{"formula": "tetragonal Ag1 Ba1 P1 Se4", "sg": "I-4", "xc": "PBEsol", "remark": "doubtful: it relaxed to a cell whose proportions differ from the given one's by over 8%; without LO-TO splitting", "highest zone-center phonon frequency [cm-1]": 410}
{"formula": "rhombohedral Ge1 I6 Pb2", "sg": "R-3m", "xc": "rVV10", "remark": "without LO-TO splitting", "highest zone-center phonon frequency [cm-1]": 155}
{"formula": "Pd5ZnBi", "sg": "P4/mmm", "xc": "PBEsol", "remark": "without LO-TO splitting", "highest zone-center phonon frequency [cm-1]": 217}
{"formula": "hexagonal Al3 Co2 Nb3", "sg": "P-62m", "xc": "PET-OMat-S (machine-learned potential)", "remark": "without LO-TO splitting", "highest zone-center phonon frequency [cm-1]": 311}
{"formula": "orthorhombic Ag3 Au4", "sg": "Immm", "xc": "EAM (force field)", "remark": "without LO-TO splitting", "highest zone-center phonon frequency [cm-1]": 159}
{"formula": "FeAl6Ge2", "sg": "P-62m", "xc": "HSE06", "remark": "without LO-TO splitting", "highest zone-center phonon frequency [cm-1]": 338}
{"formula": "orthorhombic Hg3 S1 Te2", "sg": "Imm2", "xc": "PBEsol", "remark": "without LO-TO splitting", "highest zone-center phonon frequency [cm-1]": 244}
{"formula": "hexagonal In2 Ni6 Sb1 Sn1", "sg": "P-6m2", "xc": "PET-OMat-S (machine-learned potential)", "remark": "without LO-TO splitting", "highest zone-center phonon frequency [cm-1]": 282}
{"formula": "tetragonal Ca1 Cu4 Sb2", "sg": "P42/mnm", "xc": "PET-MAD-S 1.6 (machine-learned potential)", "remark": "without LO-TO splitting", "highest zone-center phonon frequency [cm-1]": 211}
{"formula": "rhombohedral zirconium orthogermanate", "sg": "R-3m", "xc": "PBEsol", "remark": "without LO-TO splitting", "highest zone-center phonon frequency [cm-1]": 565, "lab value": "ZrGeO4 (I41/a): highest zone-centre phonon = 802 cm⁻¹ (powder, Raman spectroscopy)"}
{"formula": "hexagonal Hg1 Se2 Zn1", "sg": "P63mc", "xc": "PBEsol", "remark": "without LO-TO splitting", "highest zone-center phonon frequency [cm-1]": 226}
{"formula": "hcp nickel", "xc": "r²SCAN", "remark": "without LO-TO splitting", "highest zone-center phonon frequency [cm-1]": 295}
{"formula": "tetragonal C1 In1 Ni2 Ru1", "sg": "P4/mmm", "xc": "PBEsol", "remark": "without LO-TO splitting", "highest zone-center phonon frequency [cm-1]": 551}
{"formula": "triclinic C14H14N4O6", "sg": "P-1", "case": "[100] axis strained uniaxially by +1.5%", "xc": "PET-MAD-S 1.6+D3(BJ) (machine-learned potential)", "remark": "without LO-TO splitting", "highest zone-center phonon frequency [cm-1]": 3461}
{"formula": "tetragonal Ag1 W4", "sg": "I4/m", "xc": "HSE06", "remark": "without LO-TO splitting", "highest zone-center phonon frequency [cm-1]": 201}
{"formula": "cubic Ge1 Sb3 Zn4", "sg": "Pm-3m", "xc": "PET-OMAD-S (machine-learned potential)", "remark": "without LO-TO splitting", "highest zone-center phonon frequency [cm-1]": 167}
{"formula": "tetragonal Au2 S4 Si1 Zn1", "sg": "I-4", "xc": "PET-MAD-S 1.6 (machine-learned potential)", "remark": "without LO-TO splitting", "highest zone-center phonon frequency [cm-1]": 470}
{"formula": "orthorhombic Ag1 La1 S1 Sr1 Te2", "sg": "Cmcm", "xc": "PET-OMAD-S (machine-learned potential)", "remark": "without LO-TO splitting", "highest zone-center phonon frequency [cm-1]": 246}
{"formula": "tetragonal Ga1 Mo1 Rh6", "sg": "P4/mmm", "xc": "SevenNet-0 (machine-learned potential)", "remark": "without LO-TO splitting", "highest zone-center phonon frequency [cm-1]": 216}
{"formula": "trigonal Al3 B1 N2 P2", "sg": "P3m1", "xc": "SevenNet-l3i5 (machine-learned potential)", "remark": "without LO-TO splitting", "highest zone-center phonon frequency [cm-1]": 988}
{"formula": "trigonal Ca3 Mo1 O9 Y2", "sg": "P-3m1", "xc": "PET-OMat-S (machine-learned potential)", "remark": "without LO-TO splitting", "highest zone-center phonon frequency [cm-1]": 843}
{"formula": "tetragonal Mo13 Ta1 Ti2", "sg": "P4/mmm", "xc": "PET-MAD-S 1.6 (machine-learned potential)", "remark": "without LO-TO splitting", "highest zone-center phonon frequency [cm-1]": 265}
{"formula": "cubic Mg1 Sn3", "sg": "Pm-3m", "xc": "PBEsol", "remark": "without LO-TO splitting", "highest zone-center phonon frequency [cm-1]": 151}
{"formula": "rhombohedral Al1 Ga7 P2 Sb6", "sg": "R3m", "xc": "PET-MAD-S 1.6 (machine-learned potential)", "remark": "without LO-TO splitting", "highest zone-center phonon frequency [cm-1]": 430}
{"formula": "tetragonal lithium monouranate", "sg": "I4/mmm", "xc": "PBEsol", "remark": "without LO-TO splitting", "highest zone-center phonon frequency [cm-1]": 764}
{"formula": "cubic Co1 Hf1 Ni1 Zr1", "sg": "F-43m", "xc": "PBEsol", "remark": "without LO-TO splitting", "highest zone-center phonon frequency [cm-1]": 197}
{"formula": "C30H10F6N2O4S2", "sg": "P21/c", "case": "at 2 GPa", "xc": "rVV10", "remark": "without LO-TO splitting", "highest zone-center phonon frequency [cm-1]": 3185}
{"formula": "monoclinic C10H4Cl2N4Te4", "sg": "P21/c", "xc": "rVV10", "remark": "without LO-TO splitting", "highest zone-center phonon frequency [cm-1]": 3112}
{"formula": "orthorhombic Ni3 Pt5", "sg": "Cmmm", "xc": "EAM (force field)", "remark": "without LO-TO splitting", "highest zone-center phonon frequency [cm-1]": 227}
{"formula": "YPtAu4", "sg": "F-43m", "xc": "HSE06", "remark": "without LO-TO splitting", "highest zone-center phonon frequency [cm-1]": 239}
{"formula": "SnCdSSe", "sg": "P2/m", "xc": "MACE-MPA-0 (machine-learned potential)", "remark": "without LO-TO splitting", "highest zone-center phonon frequency [cm-1]": 189}
{"formula": "cubic As1 Au1 Bi1", "sg": "P213", "xc": "PBEsol", "remark": "without LO-TO splitting", "highest zone-center phonon frequency [cm-1]": 182}